DFT results

Compound, Symmetry, System, Method, Remark, Result, measured
rhombohedral Sn2Cd3Te5, R-3m, -, r2SCAN, -, volume 29.7 A^3/atom, -
Mn3N2, I4/mmm, -1.5% uniaxial strain along [001], PBEsol, not the ground state, density of states within about 0.2 eV of the Fermi energy 0.743 states/eV per atom; spin polarization near the Fermi level -21.76 %; maximum spin magnetic moment on a single atom 2.655 μ_B; strain energy E_s 2.501 meV/atom; uniaxial stress (tension positive) -5.540 GPa, "unstrained Mn3N2 (I4/mmm): ordered moment = 3.4 μB (for Mn, 11 K, neutron powder diffraction)"